We ran HSE06 hybrid DFT on cubic Sr2Si in Fm-3m and found that its theoretical band-gap energy is 0.8 eV.

When rutile HfO2 is calculated with B3LYP, the theoretical band-gap energy is 5.8 eV. Measurements on HfO2 (phase not stated) find a band gap of 6.0 eV.

When monoclinic Cu2In2S5Zn in Cm is calculated with DD-r2SCANH with spin-orbit coupling, the theoretical band-gap energy is 1.1 eV.

When cubic Mg7O32PbSc16 in P-43m is calculated with r2SCAN0, the theoretical band-gap energy is 5.1 eV.

We ran HSE06 hybrid DFT on hexagonal Ac4Pt3Te in P63/mmc and found that its theoretical band-gap energy is 0.0 eV.

We ran HSE06 hybrid DFT on GePN3 in P21 and found that its theoretical band-gap energy is 5.5 eV.

When monoclinic CdMg5O6 in C2/m is calculated with HSE06 hybrid DFT, the theoretical band-gap energy is 4.6 eV.

We ran an optimally tuned hybrid with spin-orbit coupling on Ca2Zr3O8 in C2/m and found that its theoretical band-gap energy is 6.3 eV.

We ran TASK on double perovskite Ba2CaO6Te and found that its theoretical band-gap energy is 4.9 eV.

We ran HSE06 hybrid DFT on orthorhombic AsBiMg2O6 in Cmcm and found that its theoretical band-gap energy is 4.8 eV.

We ran HSE06 hybrid DFT on RbGaGeAs4 in Pnma and found that its theoretical band-gap energy is 1.1 eV.

We ran HSE06 hybrid DFT on SrCaF4 in P4/mmm and found that its theoretical band-gap energy is 9.1 eV.

We ran r2SCAN+rVV10 on CsMgI3 in P63/mmc and found that its theoretical band-gap energy is 3.6 eV. When it is measured, the band gap is 4.8 eV (CsNiCl3 type, approximate value).

When tetragonal CdGe2MgP4 in I-4 is calculated with HSE06 hybrid DFT, the theoretical band-gap energy is 2.2 eV.

When monoclinic CrO4Sr is calculated with HSE06 hybrid DFT, the theoretical band-gap energy is 4.3 eV. Experimentally, it has a band gap of 2.44 eV.

When In4As3P in Pmm2 is calculated with QSGW, the theoretical band-gap energy is 0.8 eV.

When Sr2SBr2 in P-3m1 is calculated with G0W0 with spin-orbit coupling, the theoretical band-gap energy is 5.8 eV.

When orthorhombic GeNbPt in Pnma is calculated with GGA-PBEsol, the theoretical band-gap energy is 0.0 eV. As measured, GeNbPt (Pnma) has a band gap of 0 eV (metallic, no gap).

We ran r2SCAN+U on monoclinic Co2K6O7 in P21/c and found that its theoretical band-gap energy is 1.9 eV.

When TbMgNi in Cmcm is calculated with r2SCAN meta-GGA (remark: 4f levels left out), the theoretical band-gap energy is 0.0 eV.

When hexagonal Co3Ti7 in P63mc is calculated with r2SCAN meta-GGA, the theoretical band-gap energy is 0.0 eV.

When tetragonal As4BeSi2Zn in I-42m is calculated with HSE06 hybrid DFT, the theoretical band-gap energy is 1.1 eV.

When monoclinic Al31As24OsSb8 in Cm is calculated with HSE06 hybrid DFT, the theoretical band-gap energy is 0.7 eV.

When Mg3In2S6 in C2/m is calculated with r2SCAN meta-GGA, the theoretical band-gap energy is 1.8 eV.

We ran HSE06 hybrid DFT on trigonal MgP2Zn2 in P-3m1 and found that its theoretical band-gap energy is 1.3 eV.

We ran r2SCAN+rVV10 on monoclinic Ag2C4N4S4Zn in C2/c and found that its theoretical band-gap energy is 3.4 eV.

When cubic KO3Pa in Pm-3m is calculated with DD-r2SCANH with spin-orbit coupling, the theoretical band-gap energy is 5.3 eV.

When K2PbIn2O6 in C2/m is calculated with r2SCAN meta-GGA, the theoretical band-gap energy is 2.2 eV.

When orthorhombic BaMn2O3 in Immm is calculated with HSE06 hybrid DFT, the theoretical band-gap energy is 2.7 eV.

We ran HSE06 hybrid DFT on cubic AlMo4Se8 in F-43m and found that its theoretical band-gap energy is 0.9 eV.

When rhombohedral Bi2SnTe4 in R-3m is calculated with HSE06+D3, the theoretical band-gap energy is 0.6 eV.

When orthorhombic AlSbTeZn in Pmn21 is calculated with DD-r2SCANH with spin-orbit coupling, the theoretical band-gap energy is 2.1 eV.